First-principles data

When the (11-20) surface of LaLuO3 (P3m1, trigonal) (7.5 Å thick film) is calculated with PBE0@PBE, the computed band gap Eg is 5.08 eV. In the lab, LaLuO3 (Pnma) shows an optical gap of 5.6 eV (at an unstated temperature, on a single crystal).

When the (110) surface of HfSnS4 (I41/a) (4.4 Å film) is calculated with PBE0@PBE, the computed lowest direct bandgap is 2.958 eV.

When NbMoS4 (Cm, monoclinic) is calculated with PBE+D3(BJ), the DOS within ~0.2 eV of EF is 0.491 states/eV per atom.

We ran PBEsol+U on Zn2Mn3O8 (P6_3mc, hexagonal) and found that its maximum spin magnetic moment on a single atom is 2.994 Bohr magnetons.

When Cu3Co3S4Se2 (P3m1) is calculated with PBE, the DOS within ~0.4 eV of EF is 0.708 states/eV per atom, the spin polarisation of the electronic states near the Fermi level is -8.63 % and the maximum spin magnetic moment on a single atom is 0.838 Bohr magnetons.

We ran rev-vdW-DF2 on the (010) surface of TiVSi4 (Amm2, orthorhombic) (7.0 Å thick film) and found that its DOS within ~0.2 eV of EF is 0.548 states/eV per atom.

When the (010) surface of Cd3ZnO4 (C2/m, monoclinic) (4.9 Å thick film) is calculated with PBE+D3 (remark: doubtful: the gap is so narrow that the bands may be crossed or inverted), the computed band gap Eg is 0.08 eV. In the lab, bulk Cd3ZnO4 (alloy, Fm-3m) shows an optical gap of 2.8 eV.

We ran PBEsol on Li2CdSiO4 (Pmm2, orthorhombic) and found that its static εr is 14.7.

When B_C in minrecordite (CaZnC2O6) (1/8 substitution) is calculated with r²SCAN, the computed largest eigenvalue gap in the neighborhood of the Fermi level is 4.585 eV and the computed HOMO-LUMO gap is 0.161 eV.

When Ir4Al3Ga (Im-3m) is calculated with PBEsol, the ΔHf is -0.80 eV per atom.

We ran vdW-DF on Vac_Ta⁰ (site 3 of 3) in TiTaAl2 (Amm2, orthorhombic) (24-atom supercell) and found that its DOS within ~0.4 eV of EF is 0.702 states/eV per atom.

When the (100) surface of Ba4BiSb (I4mm, tetragonal) (8.0 Å thick film) is calculated with PET-MAD-S 1.6 (machine-learned potential), the surface energy per unit area is 0.46 J m-2.

We ran r²SCAN on Vac_Ge⁰ in GePb2 (I-4m2, tetragonal) (30-atom supercell, Pb-rich conditions) and found that its defect formation energy is 0.67 eV.

We ran PBEsol on a neutral Hf vacancy in Hf2CSn MAX phase (P63/mmc) (32-atom cell, from the pure elements) and found that its defect formation energy is 4.21 eV.

We ran optB88-vdW on the (010) surface of orthorhombic PtSi (9.0 Å thick film) and found that its DOS within ~0.4 eV of EF is 0.364 states/eV per atom.

When Ir2RuFe6Ni3 (Cmmm, orthorhombic) is calculated with PBEsol (remark: doubtful: the average over energy may be far from the value at the Fermi level itself, and can even change the other way), the DOS within ~0.4 eV of EF is 1.304 states/eV per atom and the spin polarisation of the electronic states near the Fermi level is -9.78 %.

We ran PBE on the (110) surface of AgSe (F-43m, cubic) (4.2 Å thick film) and found that its surface energy per unit area is 0.23 J m-2.

When the (100) surface of TiPtSi2 (Pmn21) (4.0 Å film) is calculated with PBE, the DOS within ~0.2 eV of EF is 0.574 states/eV per atom.

We ran MS2 on the (110) surface of cubic GaP (15.4 Å thick film) (remark: doubtful: it includes the strain energy of another functional's geometry) and found that its surface energy per unit area is 0.89 J m-2. In the lab, it shows a surface energy of 1.9 J/m² (zinc-blende, (110) face).

We ran LDA on the (0001) surface of corundum (Al2O3) (6.5 Å thick film) and found that its VBM depth below vacuum is 7.51 eV.

We ran PBE on Vac_N⁰ (next to 4 Ga and 2 Ti) in TiGa3N4 (Pm-3m, cubic) (32-atom supercell) and found that its DOS within ~0.4 eV of EF is 0.281 states/eV per atom.

When HfTaZr2Fe8 (P3m1, trigonal) is calculated with PET-OMat-S (machine-learned potential), the K0 is 104 GPa.

When an isolated sheet of Bi3SbTe6 (Pm, monoclinic) (1 monolayer) is calculated with HSE06@PBE, the E_vac − E_CBM is 4.18 eV.

We ran WC on the (10-10) surface of LaYO3 (R32, rhombohedral) (3.5 Å thick film) and found that its E_vac − E_CBM is 1.10 eV.

When a (11-20)-oriented film of CaMg (parent-cubic {110} orientation, thickness of about 7 Å, with replacement of the outermost calcium by strontium) is calculated with LDA, the vacuum work function is 2.54 eV.

We ran PET-MAD-S 1.6 (machine-learned potential) on Cd3SSe2 (Immm, orthorhombic) and found that its average volume per atom is 22.0 Å^3/atom.

When an isolated sheet of InGaSe2 (Cm, monoclinic) (thickness of 2 layers) is calculated with PBE+D3(BJ) (remark: doubtful), the E_vac − E_CBM is 4.26 eV.

When the (110) surface of Fe2CoNi (P4/mmm, tetragonal) (5.4 Å thick film) is calculated with PBE, the surface energy per unit area is 2.33 J m-2.

We ran TPSS on the (11-20) surface of SrMg2Bi2 (P-3m1) (9.6 Å film) (remark: doubtful: it includes the strain energy of another functional's geometry) and found that its surface energy per unit area is 0.53 J m-2.

When Sb_Sn in TiSnS4 (Imma, orthorhombic) (1/6 substitution) is calculated with PBEsol, the unit-cell edge length a is 6.862 Å, the unit cell dimension b is 7.316 Å, the unit-cell parameter c is 10.17 Å, the mean dopant–neighbour distance over the 6 closest atoms is 2.566 Å and the relative change in volume per atom is 0.279 %.

When Vac_Pd⁰ in C15 Laves phase BaPd2 (Fd-3m, cubic) (24-atom supercell) is calculated with r2SCAN+rVV10, the DOS within ~0.4 eV of EF is 0.231 states/eV per atom.

When the (10-10) surface of TaCu (R-3m, rhombohedral) (4.0 Å thick film) is calculated with PBE, the vacuum work function is 4.15 eV.